DFT results

GGA-PBEsol predicts that AlB2N3 (I-4m2) (+0.8% biaxial strain in the (001) plane) (remark: doubtful) has a hole effective mass (harmonic mean over directions) of 0.792 m_e.
GGA-PBE gives 3R-copper indium oxide (remark: doubtful: the gap is so narrow that the bands may be inverted) a hole effective mass (harmonic mean over directions) of 3.660 m_e.
Experiment gives CaMg2Bi2 (P-3m1) a hole mass of 0.46 m_e (single crystal, density-of-states mass from room-temperature Seebeck and Hall data). WC gives CaMg2Bi2 (P-3m1) a hole effective mass (harmonic mean over directions) of 0.095 m_e.
GGA-PBEsol predicts that rhombohedral GeC (germanium carbide) (No. 166) (uniaxial ε_[1-100] = +3%, ε_⊥ = 0) has a hole effective mass (harmonic mean over directions) of 0.287 m_e, a strain energy of 11.79 meV per atom and an applied uniaxial stress (σ > 0 for tension) of 10.66 GPa.
GGA-PBEsol predicts that beta-cristobalite-type germanium dioxide (No. 122) (remark: doubtful) has a hole effective mass (harmonic mean over directions) of 2.813 m_e.
When RbI (Fm-3m) is measured, the shear modulus is 5.03 GPa (NaCl structure, polycrystal, 298 K, Voigt-Reuss-Hill average of single-crystal constants, from single-crystal elastic constants), the Young's modulus is 13.04 GPa (NaCl structure, polycrystal, 298 K, Voigt-Reuss-Hill average of single-crystal constants, from single-crystal elastic constants), the C11 is 25.73 GPa (300 K) and the C12 is 3.75 GPa (rock salt, single crystal). GGA-PBEsol predicts that rock salt rubidium iodide (No. 225) has a hole effective mass (harmonic mean over directions) of 1.055 m_e, a Voigt–Reuss–Hill shear modulus of 5.30 GPa, a VRH-averaged elastic modulus E of 13.71 GPa, an elastic stiffness coefficient c11 of 27.36 GPa and an elastic stiffness coefficient c12 of 2.93 GPa.
r²SCAN predicts that tetragonal MgIn₂GeN₄ (No. 82) has a hole effective mass (harmonic mean over directions) of 0.397 m_e.
r2SCAN+D3(BJ) predicts that β-CdH₂O₂ (remark: doubtful) has a hole effective mass (harmonic mean over directions) of 1.151 m_e.
As measured, unstrained GaAs (zincblende, F-43m) has a hole mass of 0.45 m_e. GGA-PBEsol gives GaAs (gallium arsenide) (under uniaxial strain of -1.5% in the [001] direction) a hole effective mass (harmonic mean over directions) of 0.056 m_e, a strain energy of 1.239 meV per atom and an applied uniaxial stress (σ > 0 for tension) of -1.126 GPa.
GGA-PBE predicts that rhombohedral ordered Ga₀.₂₅Sc₀.₂₅Al₀.₅N (No. 166) has a hole effective mass (harmonic mean over directions) of 0.690 m_e.
GGA-PBE predicts that rhombohedral ordered Sc₀.₅In₀.₂₅Al₀.₂₅N (No. 160) has a hole effective mass (harmonic mean over directions) of 0.613 m_e.
GLLB-SC predicts that rhombohedral MgCN₂ (magnesium cyanamide) (No. 166) ((0001) plane strained biaxially by +2.4%, remaining dimensions unchanged) has a hole effective mass (harmonic mean over directions) of 1.295 m_e.
As measured, unstrained ZnO (P63mc) has a hole mass of 0.59 m_e (overall value). GGA-PBEsol predicts that ZnO (zinc oxide) (under biaxial strain of +2.25% in the (0001) plane) has a hole effective mass (harmonic mean over directions) of 0.398 m_e, a strain energy of 6.778 meV per atom and an average in-plane normal stress (+ tensile, − compressive) of 4.608 GPa.
LDA predicts that tetragonal Lu₂VAsO₈ (No. 119) has a hole effective mass (harmonic mean over directions) of 6.377 m_e, a frequency of the highest optical mode at Γ in the computed cell of 905.5 cm⁻¹ and an energy of mixing ΔE_mix (reference states: LuVO₄ and LuAsO₄, both in space group I41/amd) of 0.437 meV per atom.
PBE+D3(BJ) predicts that rock salt calcium sulfide (No. 225) (under uniaxial strain of +2.4% in the [001] direction) has a hole effective mass (harmonic mean over directions) of 0.495 m_e, a strain energy of 5.021 meV per atom and an applied uniaxial stress (σ > 0 for tension) of 2.869 GPa.
PBE+SOC predicts that NaCl-type strontium sulfide (+3% [001]/[110] shear strain) has a hole effective mass (harmonic mean over directions) of 0.572 m_e.
When CuI (F-43m) is measured, the hole mass is 1.4 m_e (from emission band temperature shift, exciton-electron collision emission). GGA-PBE gives gamma-copper(I) iodide (No. 216) a hole effective mass (harmonic mean over directions) of 0.427 m_e.
GGA-PBEsol predicts that CuAu-type In₀.₅Ga₀.₅P (under biaxial strain of +2% in the (001) plane) has a hole effective mass (harmonic mean over directions) of 0.150 m_e, a Voigt–Reuss–Hill shear modulus of 39.22 GPa, a VRH-averaged elastic modulus E of 98.71 GPa, an elastic stiffness coefficient c11 of 124.4 GPa and an elastic stiffness coefficient c12 of 27.96 GPa.
GGA-PBEsol gives orthorhombic barium bromide (No. 62) (remark: doubtful) a hole effective mass (harmonic mean over directions) of 0.878 m_e.
WC predicts that BN (F-43m) (+1% biaxial strain in the (111) plane) has a hole effective mass (harmonic mean over directions) of 0.525 m_e.
SCAN gives rock salt sodium bromide (No. 225) (under biaxial strain of -1.5% in the (110) plane) a hole effective mass (harmonic mean over directions) of 1.054 m_e, a strain energy of 1.814 meV per atom and an average in-plane normal stress (+ tensile, − compressive) of -0.720 GPa.
LDA predicts that hexagonal LiBaAs (No. 194) has a hole effective mass (harmonic mean over directions) of 0.170 m_e, a Voigt–Reuss–Hill shear modulus of 30.90 GPa, a VRH-averaged elastic modulus E of 74.60 GPa, an elastic stiffness coefficient c11 of 87.86 GPa and an elastic stiffness coefficient c12 of 18.68 GPa.
r2SCAN+D3(BJ) gives AlN (aluminum nitride) (under uniaxial strain of -1.5% in the [1-100] direction) a hole effective mass (harmonic mean over directions) of 0.723 m_e.
PW91 gives MgZnO2 (P4/mmm) (+2.4% biaxial strain in the (001) plane, other dimensions held) a hole effective mass (harmonic mean over directions) of 0.784 m_e, a strain energy of 11.24 meV per atom and an average in-plane normal stress (+ tensile, − compressive) of 7.451 GPa.